Computed values

CsRbAgBi in P21/m / DFT-r2SCAN / volume per atom: 42 A^3/atom
HfRhPb in Pnma, +0.75% uniaxial strain along [100] / DFT-r2SCAN / volume per atom: 20 A^3/atom
ZnMn$_2$TiO$_6$ in No. 146, -1.5% (0001) biaxial strain / DFT-HSE06 / net spin moment: 0.2 μ_B/atom
TiSOCl$_6$ in No. 2 / r2SCAN+D3(BJ) / a-axis lattice constant: 6.150 Å / b lattice parameter: 7.644 Å / lattice parameter c: 10.71 Å / crystal density: 2.342 g/cm3 / avg. NN distance r$_{NN}$: 2.035 Å / shortest Ti–neighbor distance in the first coordination shell: 2.190 Å [experiment: a = 6.179, b = 7.675, c = 10.714 Å (140 K, X-ray diffraction, on the paper's own axes)]
SnSc$_6$Te$_{10}$ in No. 166, +3% equibiaxial strain in (0001), other strain components zero / r2SCAN+D3(BJ) / ⟨σ$_∥$⟩ (tension positive): 2.533 GPa
TiNb3S4Se4 in P3m1 / HSE06+D3(BJ) / net spin moment: 0.2 μ_B/atom
Ag$_5$CoAl$_4$ in No. 123 / DFT-PBEsol / net spin moment: 0.1 μ_B/atom
Ac2CrAlO6 in P4/mmm / DFT-r2SCAN (remark: not the ground state) / B$_0$: 199 GPa
tetragonal CHN / r2SCAN+D3(BJ) (remark: doubtful: two programs disagree under rVV10) / volume per atom: 13 A^3/atom
Ta5W4Mo in P4/mmm, +3% uniaxial strain along [110] / DFT-HSE06 / calculated E$_{gap}$: 0.0 eV
VGeO$_4$ in No. 82 / optB86b-vdW (remark: doubtful: it includes the strain energy of another functional's geometry) / E$_f$: -2.0 eV/atom
Cs$_4$Cu$_2$PBi in No. 38 / DFT-r2SCAN / calculated E$_{gap}$: 1.3 eV
rhombohedral Al$_4$C$_3$, +3.38% shear deformation between [0001] and [11$\bar{2}$0] / DFT-HSE06 / electron effective mass m*: 0.36 m_0
V3PtB4 in Pmmm / PBEsol+DMFT / largest screened d-shell local moment in the paramagnetic phase: 0.319 μB / largest instantaneous d-electron local moment: 1.827 μB / effective mass enhancement: 1.256
Ti$_2$PtAl$_3$ in No. 65, +1.5% shear deformation between [100] and [010] / DFT-r2SCAN / avg. NN distance r$_{NN}$: 2.724 Å / shortest Pt–neighbor distance in the first coordination shell: 2.706 Å / maximum distance from Pt to its first-shell neighbors: 2.830 Å
ordered Sc$_{0.5}$Al$_{0.5}$N in No. 8 / DFT-r2SCAN / electron effective mass m*: 0.29 m_0
MoPt$_4$Ni$_3$ in No. 139, at 4.5 GPa / DFT-r2SCAN / electronic DOS in a window of about ±0.2 eV centered on the Fermi energy: 1.251 states/eV per atom
Fe$_5$Ge$_2$ in No. 72, +2% (001) biaxial strain / EV93 / electronic DOS in a window of about ±0.4 eV centered on the Fermi energy: 0.737 states/eV per atom / electron spin polarization in an energy window around E$_F$: -32.47 % / maximum atom-resolved spin moment: 2.445 μB
ScInTe$_3$ in No. 36 / DFT (LDA) (remark: doubtful: it includes the strain energy of another functional's geometry) / E$_f$: -0.7 eV/atom
PbSrPBr in R3m, on the lattice of BaSrPBr / PET-OMat-S (machine-learned potential) / elastic modulus C$_{44}$: 4.94 GPa / Hill-averaged Poisson ratio: 0.172 / polycrystalline longitudinal elastic wave velocity v$_l$: 1.987 km/s / S-wave velocity of the polycrystalline material: 1.251 km/s / Debye temperature (elastic): 124.9 K
InAl$_6$Sb$_7$ in No. 146, at the lattice parameters of InGa$_6$Sb$_7$ / HSEsol / calculated lowest direct bandgap: 1.993 eV / hole conductivity effective mass (directional harmonic mean): 0.184 m_0
Mn3AgAl4 in Pmmm / DFT-PBEsol / crystal density: 6.014 g/cm3 / avg. NN distance r$_{NN}$: 2.525 Å / a-axis lattice constant: 2.913 Å / b lattice parameter: 4.247 Å / lattice parameter c: 8.493 Å / average nearest-neighbor distance at the 14-coordinate Ag site: 2.784 Å
Mn$_2$FeRh$_2$CoAl$_2$ in No. 115 / DFT-r2SCAN (remark: doubtful: the run may have ended in a false, metastable or unconverged electronic or spin state) / wavenumber of the lowest-lying optical phonon at the Brillouin zone centre (negative if imaginary): -402.4 cm⁻¹
RbAg$_2$AuSe$_2$ in No. 12 / r2SCAN+D3(BJ)-ATM / electron effective mass m*: 0.36 m_0
FePd$_7$ in No. 225, +1.5% (110) biaxial strain / DFT-PBEsol / volume per atom: 15 A^3/atom
ZrNb$_2$SiC$_4$ in No. 160 / PET-OMat-S (machine-learned potential) (remark: without LO-TO splitting) / highest optical phonon frequency at Γ: 644 cm⁻¹
GaAlS$_3$ in No. 36, -1.5% (010) biaxial strain / PET-OMAD-S+D3(BJ) (machine-learned potential) / volume per atom: 18 A^3/atom
In$_3$Ga$_5$As$_7$Sb in No. 6, at the lattice parameters of In$_3$Ga$_5$P$_7$Sb / DFT-HSE06 / calculated E$_{gap}$: 0.4 eV
AsVO$_4$ in No. 88 / DFT-r2SCAN / crystal density: 4.924 g/cm3 / avg. NN distance r$_{NN}$: 1.814 Å / a-axis lattice constant: 4.869 Å / lattice parameter c: 10.80 Å / average nearest-neighbor distance at the 8-coordinate As site: 2.249 Å
HfNiSi$_2$ in No. 63 / MACE-MPA-0 (machine-learned potential) / volume per atom: 15 A^3/atom
CuZrN$_2$ in No. 156 / DFT-r2SCAN / elastic modulus C$_{13}$: 105.8 GPa / elastic modulus C$_{33}$: 333.2 GPa / elastic modulus C$_{44}$: 46.89 GPa / Hill-averaged Poisson ratio: 0.341 / polycrystalline longitudinal elastic wave velocity v$_l$: 6.688 km/s / S-wave velocity of the polycrystalline material: 3.286 km/s
Os2Rh5Cu in I4/mmm / DFT (LDA) (remark: doubtful: it includes the strain energy of another functional's geometry) / E$_f$: 0.2 eV/atom